DFT results

According to r2SCAN+rVV10, ordered GaTe$_{0.5}$Se$_{0.5}$ (#160) (remark: doubtful: it includes the strain energy of another functional's geometry) has a formation energy from the elements of -0.51 eV atom⁻¹.
At the PET-MAD-S 1.6 (machine-learned potential) level, ordered Hf$_{0.25}$Ti$_{0.75}$Si (#11) (ordered P21/m structure with 30% unlike-atom pairs) shows a formation energy from the elements of -0.81 eV atom⁻¹.
According to LDA, GaAlNP (#156) has a wavenumber of the lowest-lying optical phonon at the Brillouin zone centre (negative if imaginary) of 117.0 cm-1.
At the PET-OMat-S (machine-learned potential) level, 4H-Au (#194) shows an elastic constant C$_{44}$ of 9.42 GPa.
At the PBE level, WMoO6 (P4mm) (+0.8% uniaxial strain along [100]) shows a wavenumber of the lowest-lying optical phonon at the Brillouin zone centre (negative if imaginary) of -364.1 cm-1.
According to HSE06@PBE, 2H-WSSe (P63mc) (+4.5% shear strain between [1-100] and [11-20]) has a theoretical E$_{gap}$ of 1.22 eV. When WSSe (P3m1) is measured, the optical gap is 1.9 eV (film, 1 layer, 0 K, photoluminescence).
According to r²SCAN, a 2D sheet of Sn$_{2}$GeZnO$_{4}$ (remark: doubtful) has a CBM depth below vacuum of 2.29 eV.
At the PBEsol level, Ti4Si3Ge (P2/m) (remark: doubtful: it includes the strain energy of another functional's geometry) shows a formation energy from the elements of -0.58 eV atom⁻¹.
At the r²SCAN level, wurtzite BeO (P63mc) (+1% uniaxial strain along [11-20]) shows a theoretical direct band gap of 8.317 eV. Experimentally, unstrained BeO (wurtzite, P63mc) has a band gap of 10.6 eV.
At the MEAM (force field) level, MnCo$_{7}$ (#123) (+1% biaxial strain parallel to (110)) shows an energy relative to the unstrained structure of 2.350 meV atom⁻¹ and an average in-plane stress (σ$_{xx}$ + σ$_{yy}$)/2 (tensile > 0) of 3.326 GPa.
At the PBE0@PBE level, cubic BaSnO$_{3}$ (#221) shows a theoretical E$_{gap}$ of 2.68 eV. In experiments on it, the band gap is 3.1 eV (perovskite).
At the PBE level, ordered Al$_{0.5}$In$_{1.5}$O$_{3}$ (#146) (remark: doubtful: it includes the strain energy of another functional's geometry) shows a formation energy from the elements of -1.84 eV atom⁻¹.
At the PBE level, YGa$_{2}$AlN$_{4}$ (#111) shows a cell volume per atom of 13.0 A^3/atom.
At the PBE level, tetragonal BaTiO$_{3}$ (#99) (+3% (110) biaxial strain, out-of-plane dimension fixed) shows a theoretical direct band gap of 2.192 eV. Experiment gives unstrained BaTiO3 (tetragonal, P4mm) a smallest direct gap of 3.13 eV (single crystal, 298 K, from k^2 extrapolation, optical absorption edge).
At the LDA (VWN) level, FeCl$_{2}$ (#225) (remark: not the ground state) shows a magnetization M of 1.33 μ_B/atom. As measured, FeCl2 (R-3m) has a saturation moment per atom of 1.467 μB (single crystal, in a saturating field, 4.2 K, saturation magnetisation above the metamagnetic transition).
According to PBEsol, As$_{3}$Se$_{2}$S (#164) has a lattice constant a of 3.890 Å, a c lattice constant of 9.142 Å, a crystal density of 5.750 g cm⁻³, a ⟨d$_{NN}$⟩ of 2.698 Å, a shortest S–neighbor distance in the first coordination shell of 2.652 Å and a longest S bond length in the first coordination shell of 2.652 Å.
At the PET-OMat-S+D3(BJ) (machine-learned potential) level, LaLuO$_{3}$ (#11) (-1.2% biaxial strain parallel to (100)) shows an energy relative to the unstrained structure of 3.102 meV atom⁻¹ and an average in-plane stress (σ$_{xx}$ + σ$_{yy}$)/2 (tensile > 0) of -2.943 GPa.
According to PBE+U, BaGd2PbO5 (P4/mbm) has a formation energy from the elements of -2.81 eV atom⁻¹.
At the PET-MAD-S 1.6 (machine-learned potential) level, NaSr$_{2}$SiCl (#99) shows a cell volume per atom of 42.3 A^3/atom.
At the r²SCAN level, InGa2BN4 (P3m1) (at 12 GPa) shows a lattice constant a of 3.067 Å, a c lattice constant of 10.24 Å, a crystal density of 6.395 g cm⁻³, a ⟨d$_{NN}$⟩ of 1.794 Å, a shortest In–neighbor distance in the first coordination shell of 2.029 Å and a longest In bond length in the first coordination shell of 2.087 Å.
According to PW91, Pd$_{3}$Cu$_{3}$Sn$_{2}$ (#166) has a near-Fermi-level density of states (DOS, window half-width ≈ 0.2 eV) of 0.354 states/eV per atom.
At the PET-OMAD-S (machine-learned potential) level, chalcopyrite CuGaSe$_{2}$ (+0.8% biaxial strain parallel to (001)) shows a cell volume per atom of 21.6 A^3/atom. Experiment gives unstrained CuGaSe2 (I-42d) a volume of 21.76 Å³/atom (293 K, diffraction).
According to optB86b-vdW, AlCu (#221) has a near-Fermi-level density of states (DOS, window half-width ≈ 0.2 eV) of 0.335 states/eV per atom.
At the PBE level, ordered GeS$_{0.5}$Se$_{0.5}$ (#166) shows a wavenumber of the lowest-lying optical phonon at the Brillouin zone centre (negative if imaginary) of -106.0 cm-1.
At the PBEsol level, LiNbO$_{3}$ (#160) shows a crystal density of 3.997 g cm⁻³, a ⟨d$_{NN}$⟩ of 1.898 Å, a lattice constant a of 5.507 Å, a c lattice constant of 7.016 Å and a mean Li-site bond distance (CN = 12) of 2.740 Å. As measured, LiNbO3 (ilmenite, R3c) has a density of 4.628 g/cm³ (single crystal).
At the r²SCAN level, TaVO5 (P21/m) (at 3 GPa) (remark: doubtful) shows an electron effective mass of 3.52 mₑ.
According to MACE-MPA-0 (machine-learned potential), ordered AlAs$_{0.875}$Sb$_{0.125}$ (#6) (+1.2% strain applied along the [010] axis) has a cell volume per atom of 24.2 A^3/atom.
At the PBE level, Li$_{7}$TaO$_{6}$ (#146) (+1.5% (0001) biaxial strain, out-of-plane dimension fixed) shows a ⟨d$_{NN}$⟩ of 1.960 Å, a shortest Ta–neighbor distance in the first coordination shell of 2.002 Å and a longest Ta bond length in the first coordination shell of 2.058 Å.
According to optB88-vdW, Mo2WTiSe6Te2 (Cm) (+1% biaxial strain in the (100) plane, other dimensions held) has a theoretical E$_{gap}$ of 0.00 eV.
At the LDA level, ordered Cd$_{0.2}$Mg$_{0.8}$S$_{0.6}$Se$_{0.4}$ (#160) shows a hole conductivity effective mass (directional harmonic mean) of 0.566 mₑ.
At the optB88-vdW level, ZrO2 (C2/m) (on the lattice of TiO2) (remark: doubtful: a control may not isolate what it is meant to, or may not be quite as described) shows an electron effective mass of 1.71 mₑ.
According to LDA, 1T-TaS2 (P-3m1) (+1% uniaxial strain along [1-100]) has a near-Fermi-level density of states (DOS, window half-width ≈ 0.2 eV) of 0.487 states/eV per atom, a mean carrier speed at the Fermi energy of 5.414 10⁵ m/s, an energy relative to the unstrained structure of 1.107 meV atom⁻¹ and a uniaxial stress σ (positive in tension) of 1.753 GPa.